Task: estimate the WC result for a two-dimensional structure of TaVS$_2$Se$_2$ (at the lattice parameters of TaNbS$_2$Se$_2$) (remark: doubtful).
Answer: DOS within ~0.2 eV of E$_F$ 0.498 states/eV per atom

Task: estimate the r²SCAN result for ordered AlP$_{0.375}$As$_{0.625}$ in Cm (ordering with Cm symmetry, 54% of pairs unlike).
Answer: theoretical E$_{gap}$ 1.7 eV

Q: What does GGA-PBEsol give for CoNb$_3$S$_6$ in P6$_3$22 ((0001)-plane biaxial strain: -3%)?
A: The DOS within ~0.4 eV of E$_F$ is 0.464 states/eV per atom, the strain energy is 26.18 meV per atom and the avg. in-plane stress (+ = tension) is -8.811 GPa.

Q: What does GGA-PBEsol give for Zr$_2$NbCN$_2$ in Immm?
A: The E$_{form}$ is -1.5 eV atom⁻¹.

Task: estimate the GGA-PBEsol result for Pt$_3$Au in Pm$\bar{3}$m.
Answer: E$_{form}$ 0.1 eV atom⁻¹

Q: What does GGA-PBE give for Y2Fe3Ge5 in Ibam?
A: The unit cell dimension a is 9.665 Å, the b-axis length is 12.21 Å and the c-axis lattice parameter is 5.581 Å.

Q: What does PBE+D3 give for 3C-GaP (+2.4% biaxial strain in (001), no Poisson relaxation)?
A: The strain energy is 13.08 meV per atom and the avg. in-plane stress (+ = tension) is 4.037 GPa.

Q: What does GGA-PBEsol give for ordered Hf$_{0.75}$Zr$_{0.25}$O$_2$ in I$\bar{4}$2m (under uniaxial strain of -3% in the [001] direction)?
A: The strain energy is 11.23 meV per atom and the uniaxial stress σ (positive in tension) is -11.09 GPa.

Task: estimate the vdW-DF-cx result for cubic ZnS.
Answer: ΔE relative to R3m 0.21 meV per atom

Task: estimate the SCAN result for Ta$_2$Si$_3$C$_2$Ge$_3$ in R3m.
Answer: theoretical E$_{gap}$ 0.0 eV

Task: estimate the GFN1-xTB (tight binding) result for zinc blende Sn$_{0.5}$Ge$_{0.5}$ ((001)-plane biaxial strain: +1.5%).
Answer: min. optical phonon freq. at Γ (imag. as negative) 223.4 cm⁻¹

Q: What does GGA-PBEsol give for ordered In$_{0.5}$Al$_{0.5}$P in P$\bar{4}$m2 (under uniaxial strain of +0.8% in the [001] direction)?
A: The min. optical phonon freq. at Γ (imag. as negative) is 96.90 cm⁻¹ and the average high-frequency dielectric constant is 9.556.

Q: What does PBE+U give for LiAgCo$_2$O$_4$ in P6$_3$/mmc?
A: The E$_{form}$ is -1.3 eV atom⁻¹.

Task: estimate the GW (G₀W₀@PBE) result for calcite-type ZnCO$_3$.
Answer: theoretical E$_{gap}$ 6.2 eV

Q: What does GGA-PBE give for VNbO$_4$ in Pmma?
A: The bulk elastic modulus is 115 GPa.

Task: estimate the r2SCAN+D3(BJ) result for ordered Si$_{0.5}$Ge$_{0.5}$O$_2$ in Cmmm.
Answer: theoretical lowest direct band-gap energy E$_{dir}$ 4.159 eV

Q: What does Vashishta (force field) give for 27R-SiC (+1.6% uniaxial deformation along [11$\bar{2}$0], cell otherwise fixed)?
A: The strain energy is 3.228 meV per atom and the uniaxial stress σ (positive in tension) is 6.075 GPa.

Task: estimate the PET-OMat-S (machine-learned potential) result for Co$_4$Pt$_3$Pd in Pmmm.
Answer: volume per atom 13 Å³/atom

Task: estimate the WC result for MnFe$_4$Co$_3$ in Cmm2 ((001)-plane biaxial strain: +1.5%).
Answer: DOS within ~0.2 eV of E$_F$ 1.043 states/eV per atom, electron spin polarization in an energy window around E$_F$ -11.46 % and largest local magnetic moment (spin contribution) 2.638 Bohr magnetons

Q: What does GGA-PBEsol give for PtCu$_2$ in Pnnm (at the lattice parameters of PtGe$_2$)?
A: The average nearest-neighbour interatomic distance is 2.497 Å and the mean distance d$_{avg}$ of the 4 nearest atoms from the Cu site is 2.526 Å.

Task: estimate the GGA-PBEsol result for Ta$_2$TiSi$_6$ in C222 (under uniaxial strain of -3% in the [010] direction).
Answer: unit cell dimension a 4.751 Å, b-axis length 7.972 Å, c-axis lattice parameter 6.580 Å, crystallographic density D$_x$ 7.706 g cm⁻³, average nearest-neighbour interatomic distance 2.551 Å and minimum first-shell distance around Ta 2.594 Å

Task: estimate the GGA-PBEsol result for a two-dimensional structure of ZrSSe.
Answer: CBM depth below vacuum 5.3 eV

Task: estimate the GGA-PBEsol result for Ag$_6$AsPO$_8$ in P23 (at 4 gigapascals).
Answer: volume per atom 13 Å³/atom

Task: estimate the SevenNet-0 (machine-learned potential) result for InGaN2 in P63mc (at 2 GPa).
Answer: volume per atom 13 Å³/atom

Task: estimate the r²SCAN result for Ga$_5$AlSb$_6$ in P3m1.
Answer: electron effective mass m* 0.03 m_e

Q: What does LDA give for MgZn$_3$SSe$_3$ in Pm ((001)-plane biaxial strain: -2%)?
A: The hole conductivity effective mass (directional harmonic mean) is 0.301 m_e, the strain energy is 4.412 meV per atom and the avg. in-plane stress (+ = tension) is -1.587 GPa.

Task: estimate the GGA-PBEsol result for ordered Zn$_3$P$_{0.5}$As$_{1.5}$ in R$\bar{3}$m.
Answer: E$_{form}$ 0.1 eV atom⁻¹

Q: What does HSEsol give for a two-dimensional structure of Bi$_2$SeTe$_2$?
A: The VBM depth below vacuum is 5.9 eV.

Q: What does GGA-PBE give for a two-dimensional structure of ordered Sn$_{0.5}$Ge$_{0.5}$S$_2$ (-1% in-plane uniaxial strain perpendicular to the shortest lattice vector)?
A: The theoretical E$_{gap}$ is 1.0 eV.

Task: estimate the GGA-PBEsol result for Li$_2$NiCuO$_4$ in P2/m.
Answer: theoretical E$_{gap}$ 0.0 eV

When AuMg (Pm-3m) is measured, the volume is 17.48 Å³/atom (diffraction).
Task: estimate the SCAN result for B2 AuMg in Pm$\bar{3}$m.
Answer: volume per atom 17 Å³/atom

Task: estimate the LDA result for Mn$_2$Co$_4$SnSb in R$\bar{3}$m (at the lattice parameters of Mn$_2$Co$_4$GeSb).
Answer: average nearest-neighbour interatomic distance 2.470 Å and mean distance d$_{avg}$ of the 8 nearest atoms from the Sn site 2.495 Å